DFT results

Compound	Space group	Case	Method	Result	observed
AlBNP	P3m1	-	PBEsol	lattice constant a 3.155 Å; lattice constant c 5.305 Å; density 3.006 g/cm³; mean distance to the nearest neighbour 1.766 Å	-
lanthanum fluoride	P-3m1	at 12 gigapascals	PBEsol	lattice constant a 3.953 Å; lattice constant c 4.458 Å; density 5.393 g/cm³; mean distance to the nearest neighbour 2.303 Å; mean distance from the La site to its 8 nearest neighbours 2.341 Å	LaF3 (P-3c1) at ambient pressure: density = 5.99 g/cm³
Fe4B6O15	R3	-	PBE+U	lattice constant a 12.21 Å; lattice constant c 6.692 Å	-
hafnium nitride	P63/mmc	ε_biax = +1.5% in the (0001) plane	PBEsol	lattice constant a 3.177 Å; lattice constant c 5.367 Å; density 13.62 g/cm³; mean distance to the nearest neighbour 2.273 Å; shortest distance from Hf to its first shell of neighbours 2.273 Å; longest distance from Hf to its first shell of neighbours 2.273 Å	unstrained HfN (Fm-3m): density = 14 g/cm³ (theoretical density)
BaCaAl7Ga	P2	-2% biaxial strain in the (010) plane	PBE	lattice constant a 6.199 Å; lattice constant b 6.463 Å; lattice constant c 6.301 Å; density 3.283 g/cm³; mean distance to the nearest neighbour 2.768 Å; shortest distance from Ca to its first shell of neighbours 3.339 Å	-
ordered Al0.25In0.25Ga0.5Sb	P222	-	PBEsol	lattice constant a 3.106 Å; lattice constant b 7.833 Å; lattice constant c 7.874 Å; density 6.659 g/cm³; mean distance to the nearest neighbour 2.842 Å	-
ordered WS1.5Se0.5	-	two-dimensional (2D) nanosheet, uniaxially strained in-plane by -1%, normal to a shortest lattice vector	PBEsol	lattice constant a 3.183 Å; lattice constant b 5.441 Å; mean distance to the nearest neighbour 2.412 Å; height between the outermost atoms 3.300 Å; shortest distance from S to its first shell of neighbours 2.385 Å; longest distance from S to its first shell of neighbours 2.406 Å	-
TiSi7C8	P3m1	-	LDA	lattice constant a 3.085 Å; lattice constant c 20.38 Å; density 3.367 g/cm³; mean distance to the nearest neighbour 1.887 Å	-
ordered GaTe0.25Se0.5S0.25	P3m1	-	PBE+D3(BJ)	lattice constant a 3.815 Å; lattice constant c 15.91 Å; density 4.938 g/cm³; mean distance to the nearest neighbour 2.466 Å	-
MnFePt2	I-4m2	-1.5% [001] uniaxial strain	PBE	lattice constant a 3.795 Å; lattice constant c 7.896 Å; density 14.63 g/cm³; mean distance to the nearest neighbour 2.683 Å; shortest distance from Mn to its first shell of neighbours 2.683 Å; longest distance from Mn to its first shell of neighbours 2.738 Å	-
Bh CoPt	P-6m2	-	PBEsol	lattice constant a 2.680 Å; lattice constant c 4.202 Å; density 16.13 g/cm³; mean distance to the nearest neighbour 2.609 Å; shortest distance from Co to its first shell of neighbours 2.609 Å; longest distance from Co to its first shell of neighbours 2.680 Å	CoPt (P4/mmm): density = 15.5 g/cm³
ordered Ni3Ge0.5Si0.5	P4/mmm	+1% [001] uniaxial strain	PBE	lattice constant a 3.531 Å; lattice constant c 7.157 Å; density 8.427 g/cm³; mean distance to the nearest neighbour 2.482 Å; shortest distance from Si to its first shell of neighbours 2.477 Å; longest distance from Si to its first shell of neighbours 2.497 Å	-
TiV2W3N6	Imm2	+1.5% uniaxial strain along [001]	r²SCAN	lattice constant a 5.501 Å; lattice constant b 8.471 Å; lattice constant c 4.970 Å; density 11.26 g/cm³; mean distance to the nearest neighbour 2.128 Å; shortest distance from W to its first shell of neighbours 2.122 Å	-
CaPdF6	R-3	-3% biaxial strain in the (0001) plane	PBEsol	lattice constant a 5.067 Å; lattice constant c 14.88 Å; density 3.920 g/cm³; mean distance to the nearest neighbour 1.955 Å; shortest distance from F to its first shell of neighbours 1.911 Å; longest distance from F to its first shell of neighbours 1.911 Å	unstrained CaPdF6 (LiSbF6 type, R-3): a = 5.19 Å, density = 3.8 g/cm³ (direct density measurement)
TaTiO4	Cmmm	ε_biax = -0.75% in the (100) plane	PBE	lattice constant a 6.696 Å; lattice constant b 6.763 Å; lattice constant c 3.000 Å; density 7.158 g/cm³; mean distance to the nearest neighbour 2.014 Å; shortest distance from Ta to its first shell of neighbours 2.010 Å	-
ordered Hf0.5Zr0.5S2	P-3m1	ε_biax = -1.6% in the (0001) plane	PBE+D3(BJ)	lattice constant a 3.559 Å; lattice constant c 11.53 Å; density 5.224 g/cm³; mean distance to the nearest neighbour 2.536 Å; shortest distance from Hf to its first shell of neighbours 2.532 Å; longest distance from Hf to its first shell of neighbours 2.532 Å	-
PtNi3Al4	P4/mmm	-3% uniaxial strain along [110]	PBEsol	lattice constant a 2.834 Å; lattice constant c 12.23 Å; density 8.097 g/cm³; mean distance to the nearest neighbour 2.484 Å; shortest distance from Al to its first shell of neighbours 2.459 Å; longest distance from Al to its first shell of neighbours 2.913 Å	-
MnCoP	Pnma	-	PBE	lattice constant a 5.883 Å; lattice constant b 3.448 Å; lattice constant c 6.668 Å	a = 5.947, b = 3.504, c = 6.726 Å (diffraction, on the paper's own axes)
MnZn3	P4/mmm	ε_biax = -0.8% in the (001) plane	PBEsol	lattice constant a 3.767 Å; lattice constant c 3.634 Å; density 8.088 g/cm³; mean distance to the nearest neighbour 2.617 Å; shortest distance from Mn to its first shell of neighbours 2.617 Å; longest distance from Mn to its first shell of neighbours 2.663 Å	-
InGaNAs	R3m	+2% [0001] uniaxial strain	PBE	lattice constant a 3.796 Å; lattice constant c 19.14 Å; density 5.703 g/cm³; mean distance to the nearest neighbour 2.166 Å; shortest distance from Ga to its first shell of neighbours 1.975 Å; longest distance from Ga to its first shell of neighbours 1.975 Å	-
GaBGeO	P3m1	at 10 gigapascals	PBEsol	lattice constant a 3.314 Å; lattice constant c 5.318 Å; density 5.554 g/cm³; mean distance to the nearest neighbour 1.800 Å; mean distance from the Ge site to its 3 nearest neighbours 2.027 Å	-
cubic strontium nickel tungstate	-	-	PBEsol	lattice constant a 7.845 Å; density 7.067 g/cm³; mean distance to the nearest neighbour 2.098 Å	Sr2NiWO6 (tetragonal double perovskite, I4/m): density = 6.97 g/cm³ (powder, nanostructure, 292 K, X-ray density, nanocrystalline, 49 nm crystallites, XRD Rietveld refinement)
Zn5Ge	R32	-	PBE	lattice constant a 4.491 Å; lattice constant c 17.46 Å; density 6.527 g/cm³; mean distance to the nearest neighbour 2.620 Å; shortest distance from Ge to its first shell of neighbours 2.666 Å; longest distance from Ge to its first shell of neighbours 2.666 Å	-
GeBi3SbTe7	P3m1	at 1 gigapascals	rev-vdW-DF2	lattice constant a 4.335 Å; lattice constant c 23.63 Å; density 7.403 g/cm³; mean distance to the nearest neighbour 3.050 Å; shortest distance from Sb to its first shell of neighbours 3.015 Å; longest distance from Sb to its first shell of neighbours 3.185 Å	-
rock-salt ScAs	Fm-3m	-	PBEsol	lattice constant a 5.412 Å; density 5.022 g/cm³; mean distance to the nearest neighbour 2.706 Å; shortest distance from Sc to another atom 2.706 Å	a = 5.487 Å (NaCl type)
TaNbN	P3m1	+1% [0001] uniaxial strain	PBEsol	lattice constant a 3.086 Å; lattice constant c 4.858 Å; density 11.93 g/cm³; mean distance to the nearest neighbour 2.155 Å; shortest distance from N to its first shell of neighbours 2.151 Å; longest distance from N to its first shell of neighbours 2.163 Å	-
Hf2Ti2C3N	R3m	-	PBE	lattice constant a 3.176 Å; lattice constant c 30.88 Å; density 9.282 g/cm³; mean distance to the nearest neighbour 2.215 Å; shortest distance from N to its first shell of neighbours 2.251 Å; longest distance from N to its first shell of neighbours 2.265 Å	-
HgSn2Zn3O6	Pmm2	at 6 GPa	PBE+D3(BJ)	lattice constant a 3.244 Å; lattice constant b 10.65 Å; lattice constant c 4.609 Å; density 7.615 g/cm³; mean distance to the nearest neighbour 2.020 Å; mean distance from the Hg site to its 2 nearest neighbours 2.339 Å	-
ordered MoS1.25Se0.25Te0.5	P3m1	ε_biax = -1.5% in the (0001) plane	rev-vdW-DF2	lattice constant a 3.224 Å; lattice constant c 25.84 Å; density 6.271 g/cm³; mean distance to the nearest neighbour 2.471 Å; shortest distance from Mo to its first shell of neighbours 2.401 Å; longest distance from Mo to its first shell of neighbours 2.710 Å	-
SrCo4BiO7	Cmc21	-	PBE+U	lattice constant a 6.384 Å; lattice constant b 11.06 Å; lattice constant c 10.55 Å	-
ordered Cd0.75Zn0.25S	P3m1	ε_biax = +1.2% in the (0001) plane	LDA	lattice constant a 4.017 Å; lattice constant c 12.99 Å; density 4.856 g/cm³; mean distance to the nearest neighbour 2.422 Å; shortest distance from S to its first shell of neighbours 2.294 Å; longest distance from S to its first shell of neighbours 2.494 Å	-
Na2LiCrO3	P42/mnm	-	PBE+U	lattice constant a 9.124 Å; lattice constant c 4.466 Å	-